First-principles data

At the r²SCAN level, BaAl2O4 (P6322) (+1.2% uniaxial strain along [0001]) shows a mean atomic volume of 15.0 Å^3/atom. Experiment gives unstrained BaAl2O4 (P6322) a volume of 14.82 Å³/atom (diffraction).

According to PBEsol, Ru4AgNi2 (No. 44) has a mean atomic volume of 13.0 Å^3/atom.

At the PET-OMAD-S (machine-learned potential) level, Hf4CN3 (No. 15) shows a mean atomic volume of 11.6 Å^3/atom.

According to OFR2, ZnCaGe (No. 194) has a mean atomic volume of 21.0 Å^3/atom.

At the MACE-MPA-0 (machine-learned potential) level, RuCoSc10 (No. 2) shows a mean atomic volume of 21.9 Å^3/atom.

According to PET-MAD-S 1.6 (machine-learned potential), Zn2Mg3S2Te3 (No. 44) has a mean atomic volume of 27.1 Å^3/atom.

According to PBEsol+D3, CF4 (Cmc21) has a mean atomic volume of 11.9 Å^3/atom. As measured, CF4 (C2/c) has a volume of 13.28 Å³/atom (diffraction).

At the HSE06 level, ZnPbMg2Se4 (No. 6) shows a mean atomic volume of 27.5 Å^3/atom.

At the SevenNet-l3i5 (machine-learned potential) level, SiO2 (No. 182) (-2.4% uniaxial strain along [11-20]) shows a mean atomic volume of 15.8 Å^3/atom. As measured, unstrained SiO2 (P3221) has a volume of 12.57 Å³/atom (diffraction).

At the MACE-MPA-0 (machine-learned potential) level, Bi2Sr2S7 (No. 74) shows a mean atomic volume of 26.8 Å^3/atom.

According to OFR2, HfSc2O (No. 194) has a mean atomic volume of 16.8 Å^3/atom.

At the PET-OMat-S (machine-learned potential) level, TiPdGe (Pnma) (at 5 GPa) shows a mean atomic volume of 15.3 Å^3/atom. Measurements on TiPdGe (P-62m) at ambient pressure find a volume of 15.52 Å³/atom (293 K, diffraction).

At the r²SCAN level, LaRb2SbTe3S (No. 6) shows a mean atomic volume of 37.7 Å^3/atom.

According to r²SCAN, In8CuCoNi2 (No. 89) has a mean atomic volume of 18.6 Å^3/atom.

According to MACE-MPA-0 (machine-learned potential), NbTe4 (No. 124) (+1.5% biaxial strain in the (100) plane) has a mean atomic volume of 30.1 Å^3/atom. Experiment gives unstrained NbTe4 (P4/mcc) a volume of 28.88 Å³/atom (diffraction).

According to HSE06+D3, C6H2F4O2 (No. 14) (at 1.5 GPa) has a mean atomic volume of 9.8 Å^3/atom.

At the MACE-MPA-0 (machine-learned potential) level, Al4CuCo5WTi (No. 47) shows a mean atomic volume of 12.4 Å^3/atom.

According to PBEsol, Zn4P6N12S (No. 217) (-3% uniaxial strain along [111]) has a mean atomic volume of 11.7 Å^3/atom.

According to SCAN, Zn2Hg2S3Te (No. 8) has a mean atomic volume of 24.4 Å^3/atom.

At the HSE06 level, AlZnNi4Ti2 (No. 164) (-1.2% uniaxial strain along [1-100]) shows a mean atomic volume of 13.0 Å^3/atom.

At the PBEsol level, Ga4Si2TeSe (No. 82) shows a mean atomic volume of 24.6 Å^3/atom.

At the r²SCAN level, Ba4O3 (No. 166) (at 4 GPa) shows a mean atomic volume of 24.2 Å^3/atom.

At the r2SCAN+D3(BJ) level, C6H5FN2 (No. 2) shows a mean atomic volume of 10.0 Å^3/atom.

At the r2SCAN+rVV10 level, CrW4Nb5 (No. 123) shows a mean atomic volume of 16.3 Å^3/atom.

At the r²SCAN level, Pd4FeV (No. 65) (remark: doubtful) shows a mean atomic volume of 14.3 Å^3/atom.

According to r²SCAN, Al5Ni4Ti (No. 123) has a mean atomic volume of 12.6 Å^3/atom.

According to r2SCAN-L, USb (No. 225) has a mean atomic volume of 32.1 Å^3/atom. In the lab, USb (Fm-3m) shows a volume of 29.66 Å³/atom (diffraction).

According to PET-OMat-S (machine-learned potential), Fe3Co2 (I4/mmm) has a mean atomic volume of 11.4 Å^3/atom.

According to r2SCAN+D3(BJ), SiH3Cl (No. 36) (at 1 GPa) has a mean atomic volume of 14.2 Å^3/atom.

According to r²SCAN, CrLi2RbO4 (No. 121) (no spin) has a mean atomic volume of 13.2 Å^3/atom.

At the PET-OMat-S (machine-learned potential) level, CuPt7 (No. 225) (+2% biaxial strain in the (001) plane) shows a mean atomic volume of 15.3 Å^3/atom. In the lab, unstrained CuPt7 (Fm-3m) shows a volume of 14.77 Å³/atom (diffraction).

At the HSE06+D3 level, C9H7N5 (P-1) (at 4.5 GPa) shows a mean atomic volume of 8.4 Å^3/atom. Measurements on C9H7N5 (P-1) at ambient pressure find a volume of 10.68 Å³/atom (293 K, diffraction).